Computed values

Q: What does HSE06+D3(BJ) give for CN6O in Pnma?
A: The calculated smallest direct gap is 4.896 eV and the median energy of the optical transitions is 7.794 eV.

Q: What does r2SCANh give for NbTl2CsS4 in I-42m?
A: The calculated smallest direct gap is 3.457 eV.

Task: estimate the HSE06 hybrid DFT result for ordered In0.5Ga0.5F3 in R-3.
Answer: calculated smallest direct gap 6.868 eV

Q: What does DFT-LDA give for hexachlorobenzene (C6Cl6) (+0.5% biaxial strain in the (100) plane)?
A: The calculated smallest direct gap is 3.571 eV.

Task: estimate the r2SCAN+D4 result for ordered BeZnS0.5Te1.5 in R3m.
Answer: calculated smallest direct gap 1.183 eV

Q: What does PBE0 give for ordered Ba0.5Sr0.5Cl2 in P4/mmm?
A: The calculated smallest direct gap is 7.167 eV.

Q: What does HSE12s give for Be2Hg3SSe4 in R3m?
A: The calculated smallest direct gap is 0.795 eV.

Task: estimate the r2SCAN+D3(BJ) result for C3Cl3BrN2S3 in P21/m.
Answer: calculated smallest direct gap 1.999 eV

Q: What does HISS give for HfLi2K2S4 in C2/m?
A: The calculated smallest direct gap is 2.909 eV, the shear modulus (Hill average) is 25.40 GPa, the Young's modulus (Hill average) is 63.14 GPa, the Poisson's ratio (Hill average) is 0.243, the longitudinal speed of sound in a polycrystal is 4.652 km/s and the transverse speed of sound in a polycrystal is 2.711 km/s.

Task: estimate the PBE0-1/3 result for BeCAs2 in I-42d.
Answer: calculated smallest direct gap 1.219 eV

Task: estimate the HSE06+D3(BJ) result for C50H60N4S2 in P-1 (at 2 GPa) (remark: doubtful: the cell isn't fully relaxed).
Answer: calculated smallest direct gap 1.206 eV

Task: estimate the r2SCAN meta-GGA result for Te2Se in R3m (+2.4% biaxial strain in the (0001) plane).
Answer: calculated smallest direct gap 0.809 eV

Q: What does GLLB-SC give for BaGe3Te4 in Pm (+1.5% biaxial strain in the (100) plane)?
A: The calculated smallest direct gap is 1.129 eV.

Q: What does HSE06 hybrid DFT give for ordered ZnS0.625Se0.25Te0.125 in P3m1 (-0.75% biaxial strain in the (0001) plane)?
A: The calculated smallest direct gap is 1.129 eV and the median energy of the optical transitions is 6.771 eV.

Task: estimate the PBE0 result for Si2HCl5 in P21/c (+3.6% uniaxial strain along [001], other dimensions held).
Answer: calculated smallest direct gap 6.951 eV

Task: estimate the HSE06 hybrid DFT result for Zn2SiS4 in I-42d.
Answer: calculated smallest direct gap 3.579 eV

Q: What does ωB97X give for HfAg2Rb2Te4 in C2/m?
A: The calculated smallest direct gap is 4.873 eV.

Task: estimate the RS-DDH result for Sr2AsI in R-3m.
Answer: calculated smallest direct gap 2.744 eV

Task: estimate the rSCAN result for TeSe2 in P41212.
Answer: calculated smallest direct gap 1.023 eV

Task: estimate the HSE06@PBE result for ordered Sn0.5Ge0.5Se0.25Te0.75 in Cm (+4.5% shear strain between [010] and [001]).
Answer: calculated smallest direct gap 0.743 eV

Q: What does GW (G0W0@HSE06) give for ordered MgGeS1.5Se0.5 in R-3m?
A: The calculated smallest direct gap is 1.328 eV.

Q: What does DFT (PBEsol) give for orthorhombic tridymite (SiO2) in C2221 (+0.8% biaxial strain in the (010) plane)?
A: The calculated smallest direct gap is 5.614 eV.
When unstrained SiO2 (P42/mnm) is measured, the optical gap is 8.75 eV (single crystal, 290 K, optical absorption threshold).

Task: estimate the GW (G0W0@PBE) result for ordered InSe0.75S0.25 in P3m1.
Answer: calculated smallest direct gap 1.073 eV

Q: What does HSE03 give for ThK4Se4 in C2/m?
A: The calculated smallest direct gap is 2.535 eV, the shear modulus (Hill average) is 9.70 GPa, the Young's modulus (Hill average) is 24.84 GPa, the Poisson's ratio (Hill average) is 0.280, the longitudinal speed of sound in a polycrystal is 3.025 km/s and the transverse speed of sound in a polycrystal is 1.673 km/s.